DFT results

compound & symmetry & system & theory & remark & result & experimental value \\
\hline
HfSn$_3$SSe$_7$ & No. 156 & (0001) in-plane biaxial strain of -2.4% & rVV10 & - & energy relative to the unstrained cell 11.44 meV/atom; mean in-plane stress, positive in tension -3.018 GPa & - \\
MgHgZn2O4 & Pmm2 & - & PBEsol & - & volume 13 Å³/atom & - \\
SiGe & No. 51 & (010) in-plane biaxial strain of +4.5%, no out-of-plane cell relaxation & revM11 & doubtful: the step to a band edge, which was taken from another method's bands, may not hold here & calculated band gap 4.0 eV & Si0.5Ge0.5 (alloy, amorphous): optical gap 1.45 eV (film, hydrogenated a-Si,Ge:H, about 50 at.% Ge, glow discharge, Tauc plot) \\
Sr$_2$TaNbF$_{14}$ & No. 6 & (001) in-plane biaxial strain of -1.5% & r2SCAN & - & volume 13 Å³/atom & - \\
ScPt2Ga & P63/mmc & - & HSE06 & - & density of states within about 0.2 eV of the Fermi level 0.500 states/eV per atom & - \\
Ba2Sc2AsP & Imma & - & HISS & - & density of states within about 0.4 eV of the Fermi level 0.471 states/eV per atom; energy of mixing from BaScAs and BaScP in the P4/nmm structure 2.499 meV/atom & - \\
MgC$_2$ & No. 136 & (110) in-plane biaxial strain of +1.6% & HSE06 & - & calculated smallest direct gap 4.118 eV & - \\
tetragonal AgGaS$_2$ & - & - & PBEsol & - & volume 21 Å³/atom & volume 21.30 Å³/atom (diffraction) \\
Au2HgSiS3Te & Cm & +1.5% biaxial strain in the (001) plane & r2SCAN & - & volume 26 Å³/atom & - \\
VAu$_7$ & No. 225 & - & HSE06 & - & net magnetic moment 0.4 μB/atom & - \\
PdPtH$_6$ & No. 148 & (10-10) in-plane biaxial strain of +1.6% & SevenNet-l3i5 (machine-learned potential) & - & lowest optical phonon at the zone centre (negative if imaginary) -453.8 cm⁻¹ & - \\
double perovskite Ba$_2$MgWO$_6$ & No. 225 & - & PBEsol & doubtful & hole mass (harmonic mean over directions) 1.692 m_e & - \\
Nb & No. 70 & (010) in-plane biaxial strain of -0.75% & r2SCAN & - & density of states within about 0.2 eV of the Fermi level 1.059 states/eV per atom; mean Fermi velocity 5.828 10⁵ m/s; energy relative to the unstrained cell 1.351 meV/atom; mean in-plane stress, positive in tension -1.562 GPa & - \\
Ba$_3$LaO$_4$ & No. 12 & (001) in-plane biaxial strain of -4.5%, no out-of-plane cell relaxation & r2SCAN & - & mean distance to the nearest neighbour 2.519 Å; shortest distance from La to its first shell of neighbours 2.444 Å; longest distance from La to its first shell of neighbours 2.482 Å & - \\
KCdP & P-6m2 & - & r2SCAN & - & formation energy -0.5 eV/atom & - \\
MgZnSn$_2$As$_4$ & No. 82 & - & PBEsol+D3(BJ) & doubtful: the gap is so narrow that the bands may be inverted & mean electron effective mass 0.02 m_e & - \\
CdHgZn$_2$S$_4$ & No. 160 & - & LDA & - & mean electron effective mass 0.09 m_e & - \\
HgSnBiP & No. 24 & - & PET-OMat-S (machine-learned potential) & - & volume 32 Å³/atom & - \\
Sr$_2$SCl$_2$ & No. 166 & - & LDA & without LO-TO splitting & highest zone-center phonon frequency 244 cm-1 & - \\
Zn$_6$Te$_5$S & No. 8 & (001) in-plane biaxial strain of +2% & r²SCAN+D3(BJ) & - & lowest optical phonon at the zone centre (negative if imaginary) 36.87 cm⁻¹ & - \\
CsHI2 & C2/c & - & LDA & without LO-TO splitting & highest zone-center phonon frequency 1118 cm-1 & - \\
ZnLi3 & Pm-3m & - & LDA & - & density of states within about 0.2 eV of the Fermi level 0.392 states/eV per atom; mean Fermi velocity 7.689 10⁵ m/s & - \\
BaMgAl$_3$ & No. 119 & - & PBEsol & - & phonon-limited resistivity at 300 K 22 μΩ cm & - \\
Au2BrI & P-421m & +0.5% uniaxial strain along [110] & HSE06+D3(BJ) & doubtful: it relaxed to a cell whose proportions differ from the given one's by over 8% & calculated band gap 2.7 eV & - \\
CaS$_3$ & No. 113 & - & LDA & - & volume 19 Å³/atom & - \\
CsRbAu2F8 & Imm2 & - & r2SCAN & doubtful: the cell and its end members may not have kept one structure & energy of mixing from CsAuF4 and RbAuF4 in the Immm structure 3.511 meV/atom & - \\
TaPd$_2$P$_2$ & No. 164 & - & SevenNet-0 (machine-learned potential) & - & elastic constant C44 36.45 GPa; Poisson's ratio (Hill average) 0.454; longitudinal speed of sound in a polycrystal 4.711 km/s; transverse speed of sound in a polycrystal 1.371 km/s; elastic Debye temperature 185.4 K & - \\
GaAlNAs & Cc & - & PBEsol & - & hole mass (harmonic mean over directions) 1.230 m_e; shear modulus (Hill average) 62.38 GPa; Young's modulus (Hill average) 158.6 GPa; Poisson's ratio (Hill average) 0.271; Vickers hardness (empirical estimate) 9.420 GPa & - \\
GaAl3P2Sb2 & P-4m2 & +2% uniaxial strain along [001] & MS-B86bl & - & calculated smallest direct gap 1.075 eV & - \\
Rb$_3$NbSeTe$_3$ & No. 160 & - & B1WC & - & calculated smallest direct gap 2.072 eV & - \\
Ag2GaBS4 & I-4 & - & LDA & - & volume 18 Å³/atom & - \\
Y2Se3 & C2/m & - & HSE06 & doubtful: it includes the strain energy of another functional's geometry & formation energy -2.2 eV/atom & - \\